First-principles data

Task: estimate the HSE06 result for X2-Lu2SiO5 [C2/c].
Answer: calculated band gap 6.3 eV
In the lab, it shows an optical gap of 6.6 eV (8 K).

Q: What does r²SCAN+rVV10 give for GdIn17GeSe8S9 [R3m]?
A: The calculated band gap is 0.7 eV.

Q: What does r2SCAN give for Ti₁₆Ga₇C₈Br [P6̄m2]?
A: The calculated band gap is 0.0 eV.

Task: estimate the HSE06 result for Sr₄IrO₆ [R3̄c].
Answer: calculated band gap 1.4 eV

Q: What does HSE06 give for CeTh3O8 [I-43m]?
A: The calculated band gap is 3.6 eV.

Task: estimate the HSE06 result for perovskite bismuth indate [Pna2₁].
Answer: calculated band gap 4.2 eV

Q: What does evGW0 give for SrCaS₂ [P4/mmm]?
A: The calculated band gap is 4.7 eV.

Q: What does r2SCAN give for HgCd₂SiO₅ [P4/nmm]?
A: The calculated band gap is 1.0 eV.

Q: What does HSE06 give for TaVO4 [I41md]?
A: The calculated band gap is 2.8 eV.

Task: estimate the HSE06 result for LiCoGa2 [Fm-3m].
Answer: calculated band gap 0.0 eV

Task: estimate the HSE06 result for ScAlO3 [R3c].
Answer: calculated band gap 6.7 eV

Task: estimate the HSE06 result for Zn2Be2Se3S [Pmn21].
Answer: calculated band gap 3.7 eV

Task: estimate the HSE06 result for orthorhombic cesium lead chloride [Pnma].
Answer: calculated band gap 3.1 eV

Task: estimate the r2SCAN result for cubic SrTiO3 [Pm-3m].
Answer: calculated band gap 2.3 eV
As measured, SrTiO3 (Pm-3m) has a band gap of 3.2 eV (bulk).

Q: What does r2SCAN give for Mn₂Os₃Si [Immm] (no spin)?
A: The calculated band gap is 0.0 eV.

Task: estimate the r²SCAN+U+rVV10 result for β′-MoO3 [P21/c].
Answer: calculated band gap 2.2 eV
Measurements on MoO3 (Pnma) find a band gap of 2.9 eV (direct).

Task: estimate the r2SCAN result for Hf₂Ru₄SnSi [P4/mmm] (remark: without spin-orbit coupling).
Answer: calculated band gap 0.1 eV

Q: What does r2SCAN give for Cu3Sb2Te3 [Pmmn]?
A: The calculated band gap is 0.0 eV.

Q: What does HSE06 give for HgBe₃Te₄ [P4̄3m]?
A: The calculated band gap is 1.7 eV.

Q: What does HSE06 give for Mg₂CdZn₂S₅ [I4̄m2]?
A: The calculated band gap is 3.4 eV.

Task: estimate the HSE06 result for Zn3BeO4 [I-42m].
Answer: calculated band gap 3.4 eV

Task: estimate the HSE06 result for Pt₄Br₇F₉ [P1].
Answer: calculated band gap 2.6 eV

Q: What does HSE06 give for magnesium orthosilicate [R3̄]?
A: The calculated band gap is 6.0 eV.
In the lab, Mg2SiO4 (forsterite, Pnma) shows a band gap of 7.8 eV.

Q: What does r2SCAN give for CoAl₃ [Cmcm] (no spin)?
A: The calculated band gap is 0.0 eV.

Task: estimate the HSE06 result for KCr3Ir2S8 [C2/m].
Answer: calculated band gap 0.9 eV

Task: estimate the HSE06 result for Hg₅Cd₅Te₂Se₂S₆ [I4̄].
Answer: calculated band gap 0.9 eV

Task: estimate the HSE06 result for Sr2Si3O8 [P21/c].
Answer: calculated band gap 6.3 eV

Q: What does r2SCAN give for mercury titanate [P2₁/c]?
A: The calculated band gap is 2.5 eV.

Q: What does HSE06 give for Hf₂ZrTi₂Os₅Ir₅Al₅ [I4̄m2]?
A: The calculated band gap is 1.1 eV.

Task: estimate the r²SCANh result for Cu₁₆BeGa₆ZrB₈S₃₂ [P4̄].
Answer: calculated band gap 1.6 eV

Q: What does HSE06 give for Y₂NF₃ [I4̄2d]?
A: The calculated band gap is 4.6 eV.

Task: estimate the HSE06 result for CrB2O6 [I-42m].
Answer: calculated band gap 2.5 eV